DFT results

With r2SCAN meta-GGA, we obtain for BiSbS3 (Immm) (at 6 GPa) a density of states within about 0.2 eV of the Fermi level of 0.270 states/eV per atom. Calculations on a sheet of BiGaSeTe2 with DFT-LDA yield a calculated band gap of 0.62 eV. With RPBE, we obtain for ceria (cerium dioxide) (#225) ((001) plane strained biaxially by +0.5%) a calculated smallest direct gap of 2.201 eV. In the lab, unstrained CeO2 (cubic fluorite, Fm-3m) shows a smallest direct gap of 3.27 eV (powder, UV-vis absorption). With r2SCAN meta-GGA, we obtain for Ge11Si (P3m1) a hole mass (harmonic mean over directions) of 0.067 m_e. With PET-OMat-S (machine-learned potential), we obtain for rhombohedral AlAsGaSb (#160) ((0001) plane strained biaxially by +1%) a lowest optical phonon at the zone centre (negative if imaginary) of 50.99 cm⁻¹. With DFT-LDA, we obtain for monoclinic C6Nb3Ta2Ti (#6) (uniaxial strain ∥ [010]: -1.2%) a density of states within about 0.4 eV of the Fermi level of 0.339 states/eV per atom. Calculations on monoclinic CSi11 (#8) with GFN1-xTB (tight binding) yield a volume of 19.9 Å³ per atom. With HSE06@PBE, we obtain for monoclinic ordered Mg0.375Zn0.625O (#8) a calculated band gap of 3.39 eV. Calculations on rhombohedral ordered AlAs0.5Sb0.5 (#160) with DFT-LDA yield a hole mass (harmonic mean over directions) of 0.199 m_e. With MACE-MPA-0 (machine-learned potential), we obtain for TaNb2MoC3 (R3m) a shear modulus (Hill average) of 91.96 GPa, a Young's modulus (Hill average) of 248.8 GPa, an elastic constant C11 of 485.1 GPa, an elastic constant C12 of 186.0 GPa, an elastic constant C13 of 196.5 GPa and an elastic constant C33 of 410.0 GPa. With r2SCAN meta-GGA, we obtain for a sheet of NbWTe4 (remark: without LO-TO splitting) a top optical phonon of 264 cm⁻¹. Calculations on monoclinic Al2GaN2P (#4) with HSE06@PBE yield a calculated band gap of 3.60 eV.